With PBEsol, we obtain for hexagonal Bi2GaInS6 (space group P-6m2) (-1.5% [0001] uniaxial strain) (remark: doubtful: the gap is so narrow that the bands may be crossed or inverted) a computed minimum direct energy gap of 0.650 eV.
With PBE, we obtain for monoclinic InGa5N6 (space group Cm) (+2% (001) biaxial strain, out-of-plane dimension fixed) a computed minimum direct energy gap of 0.896 eV.
Calculations on SnO (space group Pmn21) with PBE+D3(BJ)+SOC (remark: doubtful: it relaxed to a cell whose proportions differ from the given one's by over 8%) yield a computed minimum direct energy gap of 1.472 eV. Experimentally, SnO (P4/nmm) has a smallest direct gap of 2.27 eV.
Calculations on tetragonal CsYZr2O6 (space group P4/mmm) (keeping the CsYV2O6 lattice) with PBE yield a computed minimum direct energy gap of 2.358 eV.
With LDA, we obtain for hexagonal ordered W0.5Mo0.5S2 (space group P-6m2) a computed minimum direct energy gap of 1.613 eV. In experiments on W0.5Mo0.5S2 (alloy, P63/mmc), the smallest direct gap is 1.92 eV (80 K, reflectance).
With PBE, we obtain for SnGe2Si3N8 (space group Pm) (-2% uniaxial strain along [100]) a computed minimum direct energy gap of 2.784 eV.
With HSE06, we obtain for trigonal Cd3S2Se (space group P3m1) (at 3 GPa) a computed minimum direct energy gap of 1.549 eV.
With HSE06@PBE, we obtain for zinc-blende ZnSe (space group F-43m) a computed minimum direct energy gap of 2.113 eV. In experiments on it, the band gap is 2.8 eV (0 K).
With PBEsol, we obtain for trigonal KTlBr2 (space group P-3m1) a computed minimum direct energy gap of 3.059 eV.
Calculations on tetragonal Ca2SbTaO6 (space group I4/m) (at 4 GPa) with r2SCAN+D3(BJ) yield a computed minimum direct energy gap of 1.620 eV.
With HSE06@PBE, we obtain for monoclinic MgCd2ZnS4 (space group Pm) (+2.4% isotropic strain within the (001) plane) a computed minimum direct energy gap of 2.527 eV.
Calculations on monoclinic LiTaO3 (space group P21/c) with r2SCAN yield a computed minimum direct energy gap of 4.553 eV. When LiTaO3 (R3c) is measured, the smallest direct gap is 4.9 eV (298 K).
Calculations on trigonal ordered Ge0.375Si0.625 (space group P3m1) (-3% (0001) biaxial strain, out-of-plane dimension fixed) with GW (G0W0@PBE) yield a computed minimum direct energy gap of 1.375 eV.
With PBEsol, we obtain for H2ZnSiO4 (space group Pm) a computed minimum direct energy gap of 3.525 eV.
Calculations on tetragonal PbSi4Ge5 (space group I-4m2) (-1% isotropic strain within the (001) plane) with r2SCAN yield a computed minimum direct energy gap of 0.233 eV.
Calculations on trigonal Zr2Sn2S7Se (space group P3m1) (at 2 GPa) with HSE06@PBE yield a computed minimum direct energy gap of 2.148 eV.
Calculations on orthorhombic PbSnO3 (space group Amm2) with B3LYP yield a computed minimum direct energy gap of 3.963 eV. When PbSnO3 (Fd-3m) is measured, the band gap is 2.8 eV (powder, UV-vis diffuse reflectance).
Calculations on tetragonal CaMgS2 (space group P4/mmm) with r2SCAN yield a computed minimum direct energy gap of 2.982 eV.
With HSEsol, we obtain for ZrSiC2 (space group P63mc) a computed minimum direct energy gap of 1.242 eV.
Calculations on rhombohedral ordered Mg0.5Zn0.5O (space group R-3m) with PBE+U+D3(BJ)-ATM yield a computed minimum direct energy gap of 3.135 eV. As measured, Mg0.5Zn0.5O (alloy, P63mc) has a band gap of 4.5 eV (film).
With HSE06@PBE, we obtain for anatase-type SnO2 (space group I41/amd) a computed minimum direct energy gap of 3.698 eV. Experimentally, SnO2 (P42/mnm) has a band gap of 3.47 eV (298 K).
Calculations on α-alane (AlH3) (+2% [0001] uniaxial strain, lateral dimensions fixed) with LDA yield a computed minimum direct energy gap of 2.055 eV. Experimentally, unstrained AlH3 (R-3c) has an optical gap of 3.72 eV (powder, UV-vis diffuse reflectance absorption edge).
Calculations on orthorhombic MoCr2Ge6 (space group C222) with HSE03 (remark: doubtful: the step to a band edge, which was taken from another method's bands, may not hold here) yield a computed minimum direct energy gap of 0.837 eV.
With LDA, we obtain for Mg3NF3 (space group Pm-3m) a computed minimum direct energy gap of 3.764 eV.
Calculations on monoclinic ordered Sc0.875In0.125N (space group P2/m) with HSE06 yield a computed minimum direct energy gap of 1.427 eV.
With HSE06@PBE, we obtain for tetragonal Al2AsPO8 (space group I-4) (+2.4% isotropic strain within the (001) plane) a computed minimum direct energy gap of 6.597 eV.
Calculations on wurtzite InN (space group P63mc) with HSE06 yield a computed minimum direct energy gap of 0.570 eV. When InN (P63mc) is measured, the band gap is 0.7 eV (wurtzite, 298 K, approximate).
Calculations on cubic perovskite BaZrO3 (-1.2% isotropic strain within the (110) plane) with rSCAN yield a computed minimum direct energy gap of 3.889 eV. Experiment gives unstrained BaZrO3 (cubic perovskite, Pm-3m) a smallest direct gap of 4.89 eV (UV-visible transmittance).
Calculations on Sr2HfSnO6 (space group C2/m) (+1% biaxial strain in the (001) plane) with HSE06@PBE yield a computed minimum direct energy gap of 5.546 eV.
With HSE06@PBE, we obtain for RbCl (space group Pm-3m) (-0.5% biaxial strain in the (110) plane) a computed minimum direct energy gap of 6.544 eV. When unstrained RbCl (NaCl type, Fm-3m) is measured, the band gap is 8.2 eV.
Calculations on a freestanding sheet of WSSe with r2SCAN yield a computed minimum direct energy gap of 1.962 eV.
Calculations on B3 AlAs (-4.5% (110) biaxial strain, out-of-plane dimension fixed) with PBEsol yield a computed minimum direct energy gap of 2.318 eV. Experimentally, unstrained AlAs (F-43m) has a smallest direct gap of 3.1 eV.